Simulation summary

Q: What does GGA-PBEsol give for a (100)-oriented surface of barium lanthanum iron oxide BaLaFeO4 [I4mm, tetragonal] (3.8 Å slab)?
A: The EA is 3.1 eV.

Task: estimate the HISS+SOC result for a nanosheet of LaHCl2 [R3m, rhombohedral] (2L).
Answer: valence band maximum below the vacuum level 8.9 eV

Task: estimate the r²SCAN result for the (11-20) surface of CaZnGe [P-6m2] (6.3 Å film) (remark: doubtful: it includes the strain energy of another functional's geometry).
Answer: surface energy γ 1.2 J/m²

Task: estimate the optB88-vdW result for a neutral Au vacancy in barium silver gold arsenide Ba2AgAuAs2 [P-6m2, hexagonal] (24-site supercell).
Answer: electronic DOS in a window of about ±0.4 eV centered on the Fermi energy 0.202 states/eV per atom

Task: estimate the r²SCAN+D3(BJ)-ATM result for an In substitutional on Cd (site 7 of 7) in Cd7Se5Te2 [R3m, rhombohedral] (1 of 21 replaced) (remark: doubtful: the moment doesn't fit the electron count, so bands are partly filled on this k-mesh).
Answer: total spin moment per cell 0.556 Bohr magnetons and maximum site-projected spin moment 0.121 Bohr magnetons

Task: estimate the r²SCAN result for SrAgCu intermetallic [I-4m2, tetragonal].
Answer: length of lattice vector a 4.321 Å, lattice constant c 15.84 Å, density ρ 5.817 g cm⁻³, mean nearest-neighbour distance 2.756 Å and minimum nearest-neighbour distance 2.384 Å

Q: What does r²SCAN give for the (010) surface of CoPTe [P21/c] (8.7 Å film)?
A: The mean nearest-neighbour distance is 2.264 Å, the film thickness (nucleus to nucleus) is 7.577 Å and the minimum nearest-neighbour distance is 2.091 Å.

Q: What does HSE give for MgSc2Zn intermetallic [P4mm, tetragonal]?
A: The theoretical band gap is 0.0 eV.

Task: estimate the GGA-PBEsol result for BaSr3Cu2 intermetallic [C2/m, monoclinic].
Answer: atomic volume 37 Å³ per atom

Task: estimate the SevenNet-0 (machine-learned potential) result for a P substitutional on Se in Pb4SSe2Te [Cmmm, orthorhombic] (1 of 8 replaced).
Answer: energy of substitution 1.5 eV

Task: estimate the r²SCAN result for InAlPSb [P222_1, orthorhombic].
Answer: E_form -0.3 eV per atom

Q: What does rVV10 give for NbMo2SSe5 [Cm, monoclinic]?
A: The E_form is -0.7 eV per atom.

Q: What does vdW-DF-cx give for the (110) surface of CaAuBi [F-43m] (19.4 Å film)?
A: The workfunction is 3.6 eV.

Q: What does GGA-PBEsol give for YAgS2 [P2/m]?
A: The length of lattice vector a is 6.482 Å, the lattice parameter b is 3.996 Å and the lattice constant c is 6.888 Å.

Q: What does r²SCAN give for a Pd substitutional on Au (next to 8 Au and 4 Cu) in Au4Cu intermetallic [I4/mmm, tetragonal] (1 of 20 replaced) (remark: doubtful: the k-mesh, or the interpolation on it, may be too coarse)?
A: The electronic DOS in a window of about ±0.4 eV centered on the Fermi energy is 0.256 states/eV per atom.

Task: estimate the GGA-PBEsol result for the yttrium manganese sulfide Y2MnS4 [Cmc2_1, orthorhombic] (remark: not the ground state; doubtful: the moment doesn't fit the electron count, so bands are partly filled on this k-mesh).
Answer: electronic DOS in a window of about ±0.4 eV centered on the Fermi energy 0.220 states/eV per atom, spin polarisation of the electronic states near the Fermi level 81.23 % and maximum site-projected spin moment 4.222 Bohr magnetons

Q: What does HSE give for the titanium niobium germanide Ti3NbGe8 [C222, orthorhombic]?
A: The electronic DOS in a window of about ±0.4 eV centered on the Fermi energy is 0.246 states/eV per atom.

Q: What does GGA-PBEsol give for the (110) surface of RbKBrI [P4/mmm] (3.5 Å film)?
A: The surface energy γ is 0.1 J/m².

Q: What does r²SCAN+D3(BJ)-ATM give for In4P3As [P3m1, trigonal]?
A: The E_form is -0.4 eV per atom.

Q: What does r²SCAN give for a Cu substitutional on Au in Pd2AuGa2 intermetallic [P4/mbm, tetragonal] (1 of 6 replaced)?
A: The electronic DOS in a window of about ±0.4 eV centered on the Fermi energy is 0.280 states/eV per atom.

Task: estimate the CAM-B3LYP result for stannite Cu2CdSnS4 [I-42m, tetragonal] (remark: doubtful).
Answer: theoretical largest eigenvalue gap in the neighborhood of the Fermi level 3.662 eV
Experimentally, it has a band gap of 1.38 eV.

Q: What does BEEF-vdW give for Ge substituting for Al (site 3 of 3) in SrAl12 [C2/m] (1 in 24) (remark: doubtful: it includes the strain energy of another functional's geometry)?
A: The energy of substitution is 0.3 eV.

Q: What does GGA-PBEsol give for a (100)-oriented surface of magnesium mercury selenide MgHgSe2 [Pna2_1, orthorhombic] (14.8 Å slab)?
A: The EA is 4.6 eV.

Q: What does vdW-DF-cx give for a (111) thin film of Ti3Ga intermetallic (approximately 9 Å thick)?
A: The theoretical band gap is 0.0 eV.

Q: What does optB88-vdW give for a neutral Sn vacancy in Mg3Ag3Sn intermetallic [P6_3/m, hexagonal] (28-site supercell)?
A: The electronic DOS in a window of about ±0.4 eV centered on the Fermi energy is 0.334 states/eV per atom.

Q: What does GGA-PBEsol give for a (101)-oriented surface of MnCo3Al2 intermetallic [P4/mmm, tetragonal] (8.0 Å slab)?
A: The net magnetic moment μ is 0.8 μB per atom.

Task: estimate the HSE result for K2LaO6At [Fm-3m, cubic] (remark: doubtful: the result may have an error that comes from the set-up or the analysis).
Answer: theoretical largest eigenvalue gap in the neighborhood of the Fermi level 4.245 eV

Task: estimate the HSE result for a (10-10)-oriented surface of lithium thallium titanium chloride LiTl2TiCl6 [P-3m1, trigonal] (11.9 Å slab).
Answer: theoretical band gap 2.7 eV

Task: estimate the r²SCAN-L result for a neutral O vacancy (next to 2 Ti and 1 Zr) in zirconium titanium oxide ZrTiO4 [I4_1md, tetragonal] (36-site supercell).
Answer: total spin moment per cell 2 Bohr magnetons and maximum site-projected spin moment 0.425 Bohr magnetons

Q: What does r²SCAN give for a neutral Mn vacancy (next to 8 Mn) in manganese silicide Mn11Si5 [Pm-3m, cubic] (32-site supercell)?
A: The electronic DOS in a window of about ±0.4 eV centered on the Fermi energy is 0.516 states/eV per atom, the spin polarisation of the electronic states near the Fermi level is -7.79 %, the total spin moment per cell is 25.34 Bohr magnetons and the maximum site-projected spin moment is 2.556 Bohr magnetons.

Task: estimate the GGA-PBEsol result for the (100) surface of MgSO4 [I-4] (5.2 Å film).
Answer: valence band maximum below the vacuum level 8.2 eV

Task: estimate the LDA result for a (10-10)-oriented surface of nickel zinc germanide Ni2Zn2Ge [P-3m1, trigonal] (10.2 Å slab).
Answer: electronic DOS in a window of about ±0.2 eV centered on the Fermi energy 0.438 states/eV per atom